{"compound": "CsCa2BiO5", "space_group": "Immm", "method": "AM05", "electron effective mass m* [mₑ]": 0.54}
{"compound": "ZrV3Co4Ge4", "space_group": "Pm", "method": "LDA", "remark": "doubtful: it includes the strain energy of another functional's geometry", "formation energy from the elements [eV atom⁻¹]": -0.44}
{"compound": "Cu2HgO3", "space_group": "C2/m", "method": "r²SCAN", "cell volume per atom [A^3/atom]": 11.9}
{"compound": "LaH2Br", "space_group": "R-3m", "method": "rev-vdW-DF2", "single-crystal elastic constant C33 [GPa]": 37.59, "single-crystal elastic constant C44 [GPa]": 9.38, "isotropic Poisson ratio (VRH)": 0.247}
{"compound": "SbNiF6", "space_group": "R-3", "system": "external pressure of 3 GPa", "method": "SOGGA", "magnetic moment [μ_B/atom]": 0.16}
{"compound": "Fe5Co2Ni", "space_group": "Cmm2", "system": "+2% uniaxial deformation along [100]", "method": "SOGGA", "density of electronic states g(E) within roughly 0.2 eV on either side of the Fermi level [states/eV per atom]": 1.143, "spin polarization near the Fermi level [%]": -35.20, "maximum local spin moment [Bohr magnetons]": 2.409}
{"compound": "BaTa4C6", "space_group": "P4/mmm", "method": "SG4", "density of electronic states g(E) within roughly 0.4 eV on either side of the Fermi level [states/eV per atom]": 0.555}
{"compound": "Y4Ag3Zn", "space_group": "P4/mmm", "system": "-2% (001) biaxial strain", "method": "r²SCAN", "density of electronic states g(E) within roughly 0.2 eV on either side of the Fermi level [states/eV per atom]": 0.639, "E_strained − E_unstrained [meV/atom]": 5.372, "average in-plane stress (tensile positive) [GPa]": -1.924}
{"compound": "β-MoSi2", "space_group": "P6222", "method": "mTASK", "median optical excitation energy [eV]": 3.921}
{"compound": "Zn2Sb2O7", "space_group": "C2/m", "system": "+1.2% uniaxial deformation along [001]", "method": "r²SCAN", "electron effective mass m* [mₑ]": 0.29}
{"compound": "Sr2ZrPbO6", "space_group": "C2/m", "method": "GGA-PBEsol", "electron effective mass m* [mₑ]": 0.38}
{"compound": "PbBi2Te2Se2", "space_group": "P2/m", "system": "+3% [100] uniaxial strain, lateral dimensions fixed", "method": "rev-vdW-DF2", "electron effective mass m* [mₑ]": 0.13}
{"compound": "Pt8Zr", "space_group": "I4/mmm", "system": "with the lattice vectors of Pt8Al", "method": "r²SCAN", "density of electronic states g(E) within roughly 0.2 eV on either side of the Fermi level [states/eV per atom]": 0.836}
{"compound": "In3GaN3Sb", "space_group": "Amm2", "method": "GGA-PBEsol", "lowest q = 0 optical phonon frequency ν_opt (minus sign if imaginary) [cm^-1]": 54.23}
{"compound": "Hf5SSe9", "space_group": "P3m1", "method": "r2SCAN+D3(BJ)", "formation energy from the elements [eV atom⁻¹]": -1.59}
{"compound": "MgSn2Se3", "space_group": "C2/m", "system": "C2/m ordering", "method": "r²SCAN", "formation energy from the elements [eV atom⁻¹]": -0.71}
{"compound": "C6H10Br2HgN2S4", "space_group": "P-1", "system": "external pressure of 1.5 GPa", "method": "r2SCAN+D3(BJ)", "hole effective mass (harmonic mean over directions) [mₑ]": 2.999}
{"compound": "ZrNiCuSi2", "space_group": "I-4m2", "method": "SevenNet-0 (machine-learned potential)", "cell volume per atom [A^3/atom]": 14.2}
{"compound": "Be3CdZn3S7", "space_group": "R3m", "method": "PET-OMAD-S (machine-learned potential)", "formation energy from the elements [eV atom⁻¹]": -0.85}
{"compound": "SrAg4Ge3", "space_group": "P4/mmm", "system": "with the lattice vectors of SrZn4Ge3", "method": "MACE-MPA-0 (machine-learned potential)", "bulk modulus K [GPa]": 94}
{"compound": "C18H14O2Se2", "space_group": "P-1", "system": "-1.5% (010) biaxial strain", "method": "HSE06+D3(BJ)", "calculated lowest direct band-gap energy E_dir [eV]": 1.466, "hole effective mass (harmonic mean over directions) [mₑ]": 1.217}
{"compound": "Cd2WNbN4", "space_group": "P-6m2", "method": "revTPSS", "density of electronic states g(E) within roughly 0.2 eV on either side of the Fermi level [states/eV per atom]": 0.352}
{"compound": "antimony trisulfide", "space_group": "P2_1/m", "measured": "Sb2S3 (Pnma): volume = 24.25 Å³/atom (173 K, diffraction)", "method": "SOGGA", "cell volume per atom [A^3/atom]": 25.9}
{"compound": "Rh2Ni", "space_group": "P-3m1", "method": "GGA-PBEsol", "lowest q = 0 optical phonon frequency ν_opt (minus sign if imaginary) [cm^-1]": 117.0}